Computed values

Task: estimate the PET-OMat-S (machine-learned potential) result for B19 IrW (Pmma) (+1.6% biaxial strain in the (001) plane).
Answer: volume 15.5 Å³ per atom
Experimentally, unstrained IrW (Pmma) has a volume of 14.78 Å³/atom (diffraction).

Q: What does DFT (PBEsol) give for rhombohedral Sn3MgS2Se2 (R3m)?
A: The lowest optical phonon at the zone centre (negative if imaginary) is 46.28 cm⁻¹.

Q: What does r2SCAN+rVV10 give for trigonal Pd2MnO6 (P-31m) (remark: doubtful)?
A: The lattice constant c is 4.269 Å.

Task: estimate the HSE06 hybrid DFT result for Ga2Al2Te3SSe2 (P1).
Answer: mean electron effective mass 0.31 electron masses

Task: estimate the r2SCAN meta-GGA result for tetragonal Rh6TaHf (P4/mmm).
Answer: density of states within about 0.2 eV of the Fermi level 0.593 states/eV per atom

Task: estimate the r2SCAN meta-GGA result for triclinic AuRbSeSO8 (P1).
Answer: calculated band gap 2.26 eV

Task: estimate the r2SCAN meta-GGA result for Cs2CaCd2S4 (C2/m) (remark: without LO-TO splitting).
Answer: highest zone-center phonon frequency 295 cm⁻¹

Q: What does rev-vdW-DF2 give for tetragonal In3AuNi4 (P4/mmm)?
A: The density of states within about 0.2 eV of the Fermi level is 0.527 states/eV per atom.